{"formula": "orthorhombic Y3Co2Ge3", "sg": "Cmcm, no. 63", "xc": "r2SCAN", "average QTAIM atomic volume of Y [Å^3]": 15.9, "average QTAIM atomic volume of Co [Å^3]": 16.9, "average QTAIM atomic volume of Ge [Å^3]": 23.7}
{"formula": "tetragonal Nb2RuAu", "sg": "P4/mmm, no. 123", "xc": "r2SCAN", "volume per atom [Å^3/atom]": 16.3}
{"formula": "PdAu4Zn", "sg": "C2/m", "xc": "r2SCAN", "small-sphere absorption in water over the 400–700 nm range [μm²/μm³]": 25, "small-sphere absorption in water over the 700–1350 nm range [μm²/μm³]": 4.0}
{"formula": "Sc4Ir7Ge6", "sg": "Im-3m", "xc": "r2SCAN", "3d orbital population per Sc atom (occupied states)": 1.8, "scandium 3d band centre (filled states only, Fermi level at zero) [eV]": -2.97, "5d orbital population per Ir atom (occupied states)": 8.0, "iridium 5d band centre (filled states only, Fermi level at zero) [eV]": -3.18, "4s orbital population per Ge atom (occupied states)": 1.4, "germanium 4s band centre (filled states only, Fermi level at zero) [eV]": -9.61}
{"formula": "monoclinic Pd8Si2S", "sg": "C2/m, no. 12", "xc": "r2SCAN", "4d orbital population per Pd atom (occupied states)": 9.3, "palladium 4d band centre (filled states only, Fermi level at zero) [eV]": -3.16, "3p orbital population per Si atom (occupied states)": 2.6, "silicon 3p band centre (filled states only, Fermi level at zero) [eV]": -4.75, "3p orbital population per S atom (occupied states)": 4.4, "sulfur 3p band centre (filled states only, Fermi level at zero) [eV]": -5.45}
{"formula": "hexagonal Y10RuAl3", "sg": "P63/mmc, no. 194", "xc": "r2SCAN", "R(450 nm) [%]": 56, "R(550 nm) [%]": 56, "R(633 nm) [%]": 52, "R(650 nm) [%]": 52}
{"formula": "orthorhombic RhPd5", "sg": "Cmmm, no. 65", "xc": "r2SCAN", "L* value": 88, "color coordinate a*": 0.00, "b*": 2, "CIELAB chroma": 2}
{"formula": "tetragonal YFe2Si2B", "sg": "P4/mmm, no. 123", "xc": "r2SCAN", "plasma energy [eV]": 3.49, "vF,rms [×10⁵ m/s]": 4.22, "bulk resistivity × electron mean free path [×10⁻¹⁶ Ω m²]": 19.3, "ħω_p,min [eV]": 3.11, "largest principal value of ωp [eV]": 3.66, "product of resistivity and electron mean free path along the most favourable axis [×10⁻¹⁶ Ω m²]": 17.8}
{"formula": "LiFePO4", "sg": "Cmcm", "xc": "r2SCAN+U", "electric field gradient Vzz at Li [×10²¹ V/m²]": -0.20, "ηQ(Li)": 0.03, "absolute value of the nuclear quadrupole coupling constant of lithium [MHz]": 0.198, "Li NQR frequency ν_NQR (highest line) [MHz]": 0.099, "electric field gradient Vzz at Fe [×10²¹ V/m²]": 15.7, "ηQ(Fe)": 0.53, "lab value": "LiFePO4 (Pnma): field gradient asymmetry = 0.77 (for Fe, at 4.2 K, by Mössbauer spectroscopy, on a powder)"}
{"formula": "Ag2Zn7", "sg": "Cmcm", "xc": "r2SCAN", "small-sphere absorption in water over the 400–700 nm range [μm²/μm³]": 8.2, "small-sphere absorption in water over the 700–1350 nm range [μm²/μm³]": 3.8}
{"formula": "Sc3Co2Si3", "sg": "Cmcm", "xc": "r2SCAN", "density of electronic states at εF [per eV per atom]": 0.40}
{"formula": "tetragonal CsGaH4", "sg": "P42/nmc, no. 137", "xc": "r2SCAN", "average QTAIM atomic volume of Cs [Å^3]": 40.5, "average QTAIM atomic volume of Ga [Å^3]": 17.9, "average QTAIM atomic volume of H [Å^3]": 14.2}